Task: estimate the PET-OMat-S (machine-learned potential) result for AuHf3 (P4/mmm, no. 123).
Answer: volume 20.9 Å³ per atom

Task: estimate the LDA+U result for Al3Tm (Pm-3m, no. 221).
Answer: volume 17.9 Å³ per atom

Q: What does DFT (LDA) give for GaFe2 (P-3m1, no. 164)?
A: The volume is 11.4 Å³ per atom.

Measurements on AgAl (R-3m) find a volume of 17.18 Å³/atom (diffraction).
Task: estimate the EAM (force field) result for AgAl (P-6m2, no. 187) (1 + 1 superlattice) (remark: doubtful: it relaxed to a cell whose proportions differ from the given one's by over 8%).
Answer: volume 16.9 Å³ per atom

Q: What does WC give for BiSbNb2O8 (Cm) (1 + 1 superlattice)?
A: The volume is 13.6 Å³ per atom.

Q: What does r2SCAN+D3(BJ) give for MoAsP (Pmc21, no. 26) (1 + 1 superlattice)?
A: The volume is 15.7 Å³ per atom.

Q: What does Tersoff (force field) give for SiGe (P21) (2 + 2 superlattice)?
A: The volume is 20.4 Å³ per atom.

Task: estimate the rev-vdW-DF2 result for RbTlF2 (Amm2) (1 + 1 superlattice).
Answer: volume 22.8 Å³ per atom

Task: estimate the rigid-ion Morse (force field) result for SnGeO4 (Cmmm, no. 65).
Answer: volume 10.6 Å³ per atom

Q: What does DFT (r2SCAN) give for CoGe2 (cobalt digermanide) (I4/mcm, no. 140)?
A: The volume is 13.7 Å³ per atom.

In the lab, Fe2B (I4/mcm) shows a volume of 9.24 Å³/atom (diffraction).
Q: What does DFT-PBEsol give for Fe2B (I4/mcm)?
A: The volume is 8.6 Å³ per atom.

Q: What does PET-OMat-S (machine-learned potential) give for AlNiCuB2 (Cmmm, no. 65) (2 + 2 superlattice)?
A: The volume is 10.0 Å³ per atom.

Task: estimate the DFT (r2SCAN) result for Sn4Au4LaSr (P4mm, no. 99) (1 + 1 superlattice).
Answer: volume 24.9 Å³ per atom

Q: What does DFT-PBEsol give for AlPdNi (P4/nbm, no. 125) (2 + 2 superlattice)?
A: The volume is 13.3 Å³ per atom.

Task: estimate the DFT (r2SCAN) result for Ir2CaSrO6 (C2/m, no. 12) (2 + 2 superlattice).
Answer: volume 11.8 Å³ per atom

Task: estimate the r2SCAN+rVV10 result for CoRhWMo (Pmmm, no. 47) (1 + 1 superlattice).
Answer: volume 13.6 Å³ per atom

Task: estimate the DFT-PBEsol result for Al2SbAs (P-3m1, no. 164) (2 + 2 superlattice).
Answer: volume 20.5 Å³ per atom

Experiment gives BaSi2 (P6/mmm) a volume of 26.87 Å³/atom (diffraction).
Q: What does hybrid DFT (HSE06) give for BaSi2 (barium disilicide) (P6/mmm, no. 191)?
A: The volume is 24.6 Å³ per atom.

Task: estimate the DFT-PBEsol result for CdMo3 (Pm-3n, no. 223).
Answer: volume 15.9 Å³ per atom

Task: estimate the EAM (force field) result for Ta2Cu3Ni3 (P-6m2).
Answer: volume 12.2 Å³ per atom

Q: What does PET-OMat-S (machine-learned potential) give for Ga2AuRe (Pmma, no. 51)?
A: The volume is 16.5 Å³ per atom.

Q: What does DFT-PBEsol give for Sn2K4Ge2As2SbP (Cm, no. 8) (1 + 1 superlattice)?
A: The volume is 29.5 Å³ per atom.

Q: What does DFT (r2SCAN) give for InZnAsSe (R3m, no. 160)?
A: The volume is 25.8 Å³ per atom.

Q: What does DFT-PBEsol give for VErS4 (I41/amd, no. 141)?
A: The volume is 23.0 Å³ per atom.

Task: estimate the DFT (r2SCAN) result for CuIrAl10 (Pmmm) (1 + 1 superlattice).
Answer: volume 15.1 Å³ per atom

Task: estimate the DFT-PBEsol result for LiLa2AuO2S2 (P-4m2).
Answer: volume 17.4 Å³ per atom

Task: estimate the r2SCAN+rVV10 result for Ni2YSiGe (P4/nmm, no. 129) (1 + 1 superlattice).
Answer: volume 15.0 Å³ per atom

As measured, Ca2AuN (Cmcm) has a volume of 19.89 Å³/atom (diffraction).
Q: What does DFT-PBEsol give for Ca2AuN (Cmcm)?
A: The volume is 19.2 Å³ per atom.

Q: What does r2SCAN+SOC give for AlNb (P4/mmm, no. 123)?
A: The volume is 16.7 Å³ per atom.

In experiments on Ca3GeO (Pm-3m), the volume is 21.14 Å³/atom (diffraction).
Q: What does HSE03 give for cubic antiperovskite Ca3GeO?
A: The volume is 21.1 Å³ per atom.

Q: What does r2SCAN+rVV10 give for Zn2Sn2TeSSe2 (P3m1, no. 156) (2 + 2 superlattice)?
A: The volume is 27.7 Å³ per atom.

Q: What does DFT (r2SCAN) give for Sr4SeSTe2 (Pmm2, no. 25)?
A: The volume is 33.5 Å³ per atom.